Simulation summary

r²SCAN gives TiIrSi in P-62m a heat of formation of -1.0 eV per atom.
PET-OMAD-S (machine-learned potential) predicts that Zr₂Nb₄Mo₂Si₃Ge in C2 has a heat of formation of -0.6 eV per atom.
r²SCAN gives AgMnTiTe₄ in Imma a heat of formation of -0.5 eV per atom.
mBEEF gives Ti₂FeCo in P4/mmm (remark: doubtful) a heat of formation of -0.5 eV per atom.
r2SCAN-L gives W₂AlPt in Pmmm a heat of formation of -0.1 eV per atom.
AM05 gives Ba2Pd4AuSb3 in P-4m2 a heat of formation of -0.7 eV per atom.
GGA-PBEsol gives NbNi7 in Fm-3m a heat of formation of -0.1 eV per atom.
LDA predicts that NbRuCoTi in F-43m (remark: not the ground state; doubtful: it includes the strain energy of another functional's geometry) has a heat of formation of -0.3 eV per atom.
MS0 predicts that Pb₂Cd₆Se₇S in Cm (remark: doubtful: it includes the strain energy of another functional's geometry) has a heat of formation of -0.5 eV per atom.
r²SCAN predicts that Nb₃FeCu in Fmmm has a heat of formation of 0.2 eV per atom.
LDA gives UAg₂Si₂ in I4/mmm (remark: doubtful: it includes the strain energy of another functional's geometry) a heat of formation of 0.0 eV per atom.
PET-OMat-S (machine-learned potential) gives Hf₇Mo in I4/mmm a heat of formation of 0.1 eV per atom.
MACE-MPA-0 (machine-learned potential) gives Cd₃PbS₂Te₂ in Pm a heat of formation of -0.4 eV per atom.
GGA-PBEsol predicts that Ga₂AlSb₂P in Imm2 has a heat of formation of -0.2 eV per atom.
rev-vdW-DF2 predicts that TaW₃Se₈ in Pmm2 has a heat of formation of -0.6 eV per atom.
SevenNet-l3i5 (machine-learned potential) gives Ba₂Mg₆GaSi₂ in Cm a heat of formation of -0.2 eV per atom.
r²SCAN gives Cu₃SbTe₄ in P4̄3m a heat of formation of -0.1 eV per atom.
GGA-PBEsol predicts that InZnVF₆ in P312 (spins ferromagnetic) has a heat of formation of -2.4 eV per atom.
HSE predicts that Mg2Cd4Se4TeS in Cm (remark: doubtful: it includes the strain energy of another functional's geometry) has a heat of formation of -0.9 eV per atom.
HSE gives Li₂SrPH in Cmcm (remark: doubtful: it includes the strain energy of another functional's geometry) a heat of formation of -0.8 eV per atom.
MS2 gives TaAuGa2 in P4/mmm a heat of formation of -0.2 eV per atom.
RPA@r2SCAN predicts that YCuTe₂ in P3̄m1 has a heat of formation of -1.0 eV per atom.
PBEsol+D3(BJ) predicts that Rb₂Cu₂STe in Amm2 (remark: doubtful: it includes the strain energy of another functional's geometry) has a heat of formation of -0.5 eV per atom.
PET-OMat-S (machine-learned potential) gives LaPtGaSi in Cmcm a heat of formation of -1.0 eV per atom.
MACE-MPA-0 (machine-learned potential) predicts that Ti₂ScN in R3̄m has a heat of formation of -0.9 eV per atom.
HSE predicts that BaLaPt₄ in F4̄3m (remark: doubtful: it includes the strain energy of another functional's geometry) has a heat of formation of -1.0 eV per atom.
GGA-PBEsol gives Nb3Co3Cu4 in P3m1 a heat of formation of 0.3 eV per atom.
AM05 gives MgMnF6 in P312 a heat of formation of -2.9 eV per atom.
optB88-vdW predicts that Cu₇Co in I4/mmm (remark: doubtful: it includes the strain energy of another functional's geometry) has a heat of formation of 0.1 eV per atom.
rev-vdW-DF2 predicts that Ge₂Cd₂SeTe₃ in P3m1 has a heat of formation of -0.1 eV per atom.
BEEF-vdW gives FeCo₂Ga in Fm3̄m a heat of formation of -0.2 eV per atom. When it is measured, the formation enthalpy is -103 kJ/mol (give or take 0.027, at 298 K, by direct synthesis calorimetry).
HSE predicts that Nb₂IrGa₃ in R3̄m (remark: doubtful: it includes the strain energy of another functional's geometry) has a heat of formation of -0.5 eV per atom.